DFT results

| Crystal | Symmetry | System | experimental value | Theory | Result |
|---|---|---|---|---|---|
| molybdic anhydride | P6_3, no. 173 | +2.4% biaxial strain in (10-10), no Poisson relaxation | MoO3 (orthorhombic alpha-MoO3, Pnma): smallest direct gap = 3.2 eV (nanostructure, diffuse reflectance spectroscopy) | LDA | calculated minimum vertical band gap 2.554 eV |
| CsBrCl2 | R-3m | - | - | LDA | electron band mass 0.73 mₑ |
| BaPbS2 | Pm, no. 6 | - | - | PET-OMAD-S (machine-learned potential) | isotropic shear modulus μ (Hill approximation) 15.62 GPa; Young's modulus E in the Hill approximation 41.08 GPa; ν_H 0.315; speed of sound (longitudinal, polycrystalline) 3.174 km/s; polycrystalline transverse sound velocity 1.651 km/s; Debye characteristic temperature from elastic data 177.8 K |
| weberite-type La3TaO7 | Cmcm, no. 63 | +1% uniaxial strain parallel to [100] | unstrained La3TaO7 (orthorhombic weberite, Cmcm): band gap = 4.6 eV | RS-DDH | calculated minimum vertical band gap 5.677 eV |